Calculated properties

Crystal, Symmetry, Case, Theory, Mean atomic volume [A^3/atom], measured
In₂Ga₃AsN₄, P1, uniaxial [001] strain of +1.6%, PET-MAD-S 1.6 (machine-learned potential), 14.9, -
Co₃Ni₂Si₁₀, R3̄m, -2.4% equibiaxial strain in (112̄0), PBE, 12.6, -
HgS (mercury(II) sulfide), P3₁21, at 1 gigapascals, SevenNet-0 (machine-learned potential), 22.2, HgS (P3221) at ambient pressure: volume 23.55 Å³/atom (diffraction)
BeHgF₃, Pm3̄m, -, AM05+U, 10.7, -
MgFeSe₂, Cm, -, PBE, 25.0, -
C15 ScAl₂, -, -, LDA, 17.0, -
NiRhCo, P3m1, -, SevenNet-0 (machine-learned potential), 12.3, -
CdHgSTe, R3m, -, PBEsol+D3, 28.8, -
HfTiC₂, C2/m, +3.6% equibiaxial strain in (100), r2SCAN, 12.0, -
half-Heusler TiPtGe, F-43m, -, r2SCAN, 17.5, -
InAg₃O₂, Pmma, -, PBE, 20.0, -
Cu3Al, P-3m1, at 2 GPa, LDA, 11.6, -
B2 CoFe, Pm3̄m, -, PBEsol, 11.0, volume 11.66 Å³/atom (diffraction)
SbGa5As6, P31m, -, PBEsol, 24.2, -
Cd2HfZrO6, Fm-3m, -, SevenNet-0 (machine-learned potential), 14.0, -
Cd3S2Se, Imm2, -, Stillinger-Weber (force field), 25.8, -